* CuPt-ordered Ga2AsSb (space group R3m), -3% uniaxial strain along [1-100]: MACE-MPA-0 (machine-learned potential) volume 26.4 Å3/atom
* InAgTi2O6 (space group I-42m): DFT-r2SCAN volume 11.1 Å3/atom
* InC (space group P63/mmc): DFT-PBEsol volume 16.0 Å3/atom
* IrCu2 (space group I4/mmm), (110) in-plane biaxial strain of -0.5%: DFT (LDA) volume 12.0 Å3/atom
* ordered Sn0.5Si0.5O2 (space group Cmmm): DFT-PBEsol volume 10.0 Å3/atom
* NaLaHf2O6 (space group I-42m), +2% uniaxial deformation along [001]: DFT-PBEsol volume 13.2 Å3/atom
* ordered CdSnS1.5Se0.5 (space group Pm): DFT-PBEsol volume 22.3 Å3/atom
* ScAgC2 (space group P4/nmm), under an applied pressure of 6 GPa: PET-MAD-S 1.6 (machine-learned potential) volume 12.3 Å3/atom
* LiAgSiSe3 (space group Cc), at 6 GPa: DFT-PBEsol volume 19.0 Å3/atom
* CaCu2Si2 (space group I4/mmm), at 2 GPa: PET-OMat-S (machine-learned potential) volume 15.9 Å3/atom; vs lab value: CaCu2Si2 (I4/mmm) at ambient pressure: volume = 16.32 Å³/atom (diffraction)
* wurtzite CuBr: CHGNet 0.3.0+D3(BJ) (machine-learned potential) volume 21.9 Å3/atom; vs lab value: volume = 23.77 Å³/atom (diffraction)
* TlSnF3 (space group Pm-3m), under an applied pressure of 1.5 GPa: DFT-PBE volume 20.3 Å3/atom
* CuAu-I Al0.5Ga0.5As: GFN1-xTB (tight binding) volume 22.8 Å3/atom
* ordered CdS0.5Se0.5 (space group P3m1): DFT-r2SCAN volume 27.2 Å3/atom
* ZnSn3O4 (space group I4mm), +2% uniaxial deformation along [001]: SevenNet-l3i5+D3(BJ) (machine-learned potential) volume 17.6 Å3/atom
* Al4GeO8 (space group C2/m): revPBE+D3 volume 10.1 Å3/atom
* VTaGe4 (space group Pmc21), -1% uniaxial strain along [001]: DFT-r2SCAN volume 16.0 Å3/atom
* CdNi2O4 (space group I41/a): DFT-PBEsol volume 10.8 Å3/atom
* ZnTe: SevenNet-l3i5 (machine-learned potential) volume 29.6 Å3/atom; vs lab value: volume = 28.22 Å³/atom (diffraction)
* MgO (space group Fm-3m): DFT (LDA) volume 9.0 Å3/atom; vs lab value: volume = 9.34 Å³/atom (diffraction)
* Ta4TiNbC2N4 (space group P3m1): DFT-PBE volume 11.0 Å3/atom
* GaScO3 (space group R-3): DFT-PBEsol volume 10.6 Å3/atom
* ordered GaAs0.5P0.5 (space group P3m1): PET-MAD-S 1.6 (machine-learned potential) volume 21.5 Å3/atom
* wurtzite InAs: DFT (LDA) volume 27.2 Å3/atom; vs lab value: InAs (F-43m): volume = 27.79 Å³/atom (diffraction)